First-principles data

We ran r²SCAN+rVV10 on Mg<sub>3</sub>O<sub>5</sub>Zr in Pc, no. 7 and found that its net magnetic moment μ is 0.00 μB per atom. When AgGeIO<sub>6</sub> in P312, no. 149 is calculated with r²SCAN+rVV10, the V/N is 12.6 Å³ per atom. We ran r²SCAN+U on CuGeLiMnO<sub>4</sub> in I-4, no. 82 and found that its formation energy from the elements is -1.77 eV per atom. We ran r2SCAN on Hf<sub>8</sub>N<sub>5</sub> in P-4m2, no. 115 and found that its bulk elastic modulus is 213 GPa. When platinum manganese in P4/mmm, no. 123 is calculated with r2SCAN, the V/N is 14.7 Å³ per atom. When it is measured, the volume is 14.66 Å³/atom (diffraction). When Ca<sub>2</sub>Cu<sub>5</sub>N<sub>3</sub> in Pmm2, no. 25 is calculated with r2SCAN, the V/N is 14.8 Å³ per atom. We ran HSE06 on KTlBiF6 in P3 and found that its calculated E<sub>g</sub>^dir is 3.85 eV and its calculated band gap in the presence of spin-orbit coupling is 3.32 eV. We ran HSE06 on CaMgMo<sub>2</sub>N<sub>4</sub> in P6<sub>3</sub>/mmc, no. 194 and found that its calculated E<sub>g</sub>^dir is 1.95 eV.